Calculated properties

PBEsol run on trigonal Cr3Hf2N6Nb (P3m1), P = 5 GPa finished: magnetic moment = 0.6 μB per atom
HSE12 run on tetragonal Ca2ClCrO3 (P4/nmm) finished: magnetic moment = 0.4 μB per atom
HSE06 run on tetragonal CoNbSi2Zr (I-4m2) finished: magnetic moment = 0.5 μB per atom
HSE06 run on orthorhombic vanadium dioxide (Cmcm) finished: magnetic moment = 0.3 μB per atom
HSEsol run on orthorhombic Au4Ni2TaV (C222) finished: magnetic moment = 0.5 μB per atom
r2SCAN+SOC run on TiIn2AlO6 (R3), +2% biaxial strain in the (0001) plane finished: magnetic moment = 0.1 μB per atom
PBEsol run on cubic iron palladium (Pm-3m) (remark: not the ground state) finished: magnetic moment = 1.7 μB per atom; vs experiment: FePd (alloy, Fm-3m): saturation moment per atom 1.685 μB (magnetic induction)
r2SCAN run on CuHgF5 (C2/m) finished: magnetic moment = 0.2 μB per atom
HSE06 run on orthorhombic Fe5SiSn2 (Cmmm), +3% [010] uniaxial strain (remark: not the ground state; doubtful: the cells may be in different spin or electronic states, so their differences needn't come from the stated change) finished: magnetic moment = 1.1 μB per atom
PBEsol run on tetragonal CrMn2Rh12Ti (I4/mmm) finished: magnetic moment = 0.4 μB per atom
r2SCAN+rVV10 run on FeNiB2 (Amm2) finished: magnetic moment = 0.4 μB per atom
PBEsol run on orthorhombic Al2FeSc (Cmcm), collinear AFM, moments changing sign from one (100) plane to the next finished: magnetic moment = 0.0 μB per atom
PBEsol run on orthorhombic CdCsGdSe3 (Cmcm) finished: magnetic moment = 1.2 μB per atom
PBEsol run on monoclinic Fe2Ni2PdPt2 (C2/m) finished: magnetic moment = 1.2 μB per atom
LDA run on orthorhombic AgAl4Co2Ni (Pmm2) finished: magnetic moment = 0.0 μB per atom
HSE12 run on tetragonal Ga5OsU (P4/mmm) finished: magnetic moment = 0.0 μB per atom